{"compound": "Cd3S2Se", "space_group": "P3m1", "method": "PBE0@PBE", "calculated E_g (direct) [eV]": 2.189}
{"compound": "MgCdIn4O8", "space_group": "F-43m", "method": "HSE06", "calculated E_g (direct) [eV]": 3.059}
{"compound": "Sb6TeSe5", "space_group": "P3m1, no. 156", "method": "TPSS", "remark": "doubtful: the gap is so narrow that the bands may be crossed or inverted", "calculated E_g (direct) [eV]": 0.201}
{"compound": "ZnHgSSe", "space_group": "Pmm2, no. 25", "system": "-3% biaxial strain parallel to (001)", "method": "HSE06", "calculated E_g (direct) [eV]": 1.015}
{"compound": "anti-CdCl2-type cesium oxide", "space_group": "R-3m, no. 166", "method": "LDA", "calculated E_g (direct) [eV]": 1.399, "experimental value": "smallest direct gap = 2.2 eV (powder, 4.2 K, optical absorption)"}
{"compound": "BiSb3S6", "system": "free-standing 2D crystal, uniaxial strain of +2% in the sheet plane, transverse to the shortest primitive vector, no Poisson relaxation", "method": "GLLB-SC", "calculated E_g (direct) [eV]": 2.965}
{"compound": "Cd3MgS2Se2", "space_group": "P3m1, no. 156", "method": "PBEsol+U", "calculated E_g (direct) [eV]": 1.027}
{"compound": "RbAu3Se2", "space_group": "P-3m1, no. 164", "system": "+1.2% biaxial strain parallel to (0001)", "method": "HSE06@PBE", "calculated E_g (direct) [eV]": 2.377}
{"compound": "InGaO3", "space_group": "R32, no. 155", "system": "[0001], [1-100] shear strain component = +1.5%", "method": "PBE", "calculated E_g (direct) [eV]": 1.647, "experimental value": "unstrained InGaO3 (β-Ga2O3 type, C2/m): band gap = 3.3 eV (approximate)"}
{"compound": "zinc-blende AlAs", "space_group": "F-43m", "method": "GW (G0W0@PBEsol)", "calculated E_g (direct) [eV]": 2.929, "experimental value": "smallest direct gap = 3.0 eV (approximate)"}
{"compound": "CsKBr2", "space_group": "P-3m1, no. 164", "system": "-0.75% biaxial strain parallel to (0001)", "method": "HSE06+D3(BJ)", "calculated E_g (direct) [eV]": 5.549}
{"compound": "Sc2GaAl2N5", "space_group": "R3m, no. 160", "system": "fixed In2GaAl2N5 cell", "method": "PBEsol", "calculated E_g (direct) [eV]": 2.640}
{"compound": "Rb2N2O3S3", "space_group": "Pm, no. 6", "method": "RPBE", "calculated E_g (direct) [eV]": 1.304}
{"compound": "zirconia", "space_group": "P42/nmc, no. 137", "system": "uniaxial strain ∥ [100]: +2%, transverse dimensions constant", "method": "HSE06@PBE", "calculated E_g (direct) [eV]": 6.039, "experimental value": "ZrO2 (tetragonal, P42/nmc): smallest direct gap = 5.87 eV (film, nanostructure, 5 nm layers in Al2O3 nanolaminate, Al2O3 absorption subtracted, optical transmission and reflection)"}
{"compound": "α-cristobalite germanium dioxide", "space_group": "P41212, no. 92", "method": "PBE0@PBE", "calculated E_g (direct) [eV]": 6.077, "experimental value": "GeO2 (rutile, P42/mnm): band gap = 4.6 eV"}
{"compound": "SnSiO4", "space_group": "F-43m", "method": "revPBE", "calculated E_g (direct) [eV]": 3.144}